{"formula": "NaLa2FeO6", "sg": "R-3", "xc": "vdW-DF-cx", "largest on-site spin moment [Bohr magnetons]": 2.283}
{"formula": "TiPbO3", "sg": "#38", "xc": "GGA-PBE", "calculated band gap Eg [eV]": 2.23}
{"formula": "Sr3NAs", "sg": "Pnma", "case": "on the lattice of Ca3NAs", "xc": "PW91", "mh* (harmonic average over directions) [m0]": 0.514}
{"formula": "Zn2SSe", "sg": "#156", "case": "+1% equibiaxial strain in (0001)", "xc": "GGA-PBE", "lowest optical phonon frequency at Γ (imaginary shown as negative) [cm^-1]": 60.92}
{"formula": "In3AlN4", "sg": "Pm", "xc": "GW (G₀W₀@PBEsol)", "calculated smallest valence-to-conduction band gap at the same k-point [eV]": 0.942}
{"formula": "In2SbCl", "sg": "#31", "case": "ε_[010] = +2%, uniaxial", "xc": "PET-OMat-S (machine-learned potential)", "atomic volume [Å³ per atom]": 31.6}
{"formula": "NbWO4", "sg": "#65", "case": "+4.5% equibiaxial strain in (001)", "xc": "r2SCAN meta-GGA", "density of states within about 0.2 eV of the Fermi energy [states/eV per atom]": 0.466}
{"formula": "Mg2C", "sg": "Fm-3m", "case": "-1.2% uniaxial strain along [001]", "xc": "GGA-PBEsol", "crystal density [g/cm³]": 2.554, "average nearest-neighbor distance [Å]": 2.339, "minimum first-shell coordination distance d_min of C [Å]": 2.339, "longest C–neighbour distance in the first coordination sphere [Å]": 2.339, "average transverse strain [%]": 0.007, "measured": "unstrained Mg2C (cubic, Fm-3m): density 2.503 g/cm³"}
{"formula": "AlGa3As3Sb", "sg": "#8", "case": "ε_[001] = +0.8%, uniaxial", "xc": "r2SCAN meta-GGA", "unit cell dimension a [Å]": 13.56, "b lattice parameter [Å]": 4.085, "lattice constant c [Å]": 7.148, "crystal density [g/cm³]": 4.962, "average nearest-neighbor distance [Å]": 2.478, "minimum first-shell coordination distance d_min of As [Å]": 2.443}
{"formula": "AlYO3", "sg": "#167", "xc": "GGA-PBE", "atomic volume [Å³ per atom]": 10.4, "measured": "AlYO3 (P63/mmc): volume 12.34 Å³/atom (diffraction)"}
{"formula": "OsK2F5Br", "sg": "#107", "xc": "RPBE", "formation energy from the elements [eV/atom]": -2.11}
{"formula": "NiCoFe", "sg": "#156", "xc": "GGA-PBEsol", "density of states within about 0.2 eV of the Fermi energy [states/eV per atom]": 1.259, "avg. Fermi velocity vF [10⁵ m/s]": 2.417, "spin polarization near EF [%]": -61.73, "largest on-site spin moment [Bohr magnetons]": 2.350, "isotropically averaged Drude plasma energy [eV]": 5.668, "ħω_p,ab [eV]": 5.898}
{"formula": "Al3Ga4ScN8", "sg": "#6", "case": "-3% strain along [100], no Poisson relaxation", "xc": "GGA-PBEsol", "mh* (harmonic average over directions) [m0]": 0.705, "strain energy Es [meV per atom]": 10.64, "uniaxial normal stress (compression negative) [GPa]": -9.915}
{"formula": "InSc3N4", "sg": "#12", "xc": "GGA-PBE", "atomic volume [Å³ per atom]": 11.9}
{"formula": "WC-type NbN", "xc": "r2SCAN meta-GGA", "density of states within about 0.2 eV of the Fermi energy [states/eV per atom]": 0.084, "Voigt–Reuss–Hill shear modulus [GPa]": 225.7, "Young's modulus E in the Hill approximation [GPa]": 552.0, "elastic stiffness coefficient c11 [GPa]": 598.8, "elastic stiffness coefficient c12 [GPa]": 218.0, "elastic stiffness coefficient c13 [GPa]": 137.9, "measured": "NbN (hexagonal epsilon-NbN, P63/mmc): shear modulus 200.5 GPa (ceramic, 300 K, ultrasonic interferometry); NbN (ε, hexagonal, P63/mmc): Young's modulus 480 GPa"}
{"formula": "zinc-blende ZnSe", "xc": "LDA (VWN)", "mh* (harmonic average over directions) [m0]": 0.203, "measured": "hole mass 0.6 m_e (zincblende)"}
{"formula": "Al", "sg": "Fm-3m", "case": "at 8 GPa", "xc": "GGA-PBE", "calculated band gap Eg [eV]": 0.00, "measured": "Al (Fm-3m) at ambient pressure: band gap 0 eV (a metal, no gap)"}
{"formula": "HfSiO4", "sg": "#65", "xc": "PW91", "atomic volume [Å³ per atom]": 10.4, "measured": "HfSiO4 (I41/amd): volume 10.73 Å³/atom (diffraction)"}
{"formula": "ScB3N4", "sg": "#44", "xc": "PBE+D3(BJ)", "calculated smallest valence-to-conduction band gap at the same k-point [eV]": 1.051}
{"formula": "Sn2SSe", "case": "sheet, -1.2% uniaxial strain along the shortest lattice vector", "xc": "SCAN", "remark": "doubtful", "E_vac − E_VBM [eV]": 4.48}
{"formula": "ReCl6", "sg": "#148", "xc": "r²SCAN+rVV10", "unit cell dimension a [Å]": 5.930, "lattice constant c [Å]": 16.24, "crystal density [g/cm³]": 4.018, "average nearest-neighbor distance [Å]": 2.284, "minimum first-shell coordination distance d_min of Re [Å]": 2.284, "longest Re–neighbour distance in the first coordination sphere [Å]": 2.284}
{"formula": "Sn3MgO4", "sg": "#99", "xc": "SCAN", "calculated smallest valence-to-conduction band gap at the same k-point [eV]": 2.057}
{"formula": "MoVS4", "sg": "#187", "xc": "PBE+D3(BJ)", "crystal density [g/cm³]": 4.510, "average nearest-neighbor distance [Å]": 2.372, "unit cell dimension a [Å]": 3.147, "lattice constant c [Å]": 11.81, "mean distance between the vanadium site and the 6 closest atoms [Å]": 2.347}
{"formula": "EuGdB12", "sg": "#225", "xc": "PBE+U", "largest on-site spin moment [Bohr magnetons]": 6.900}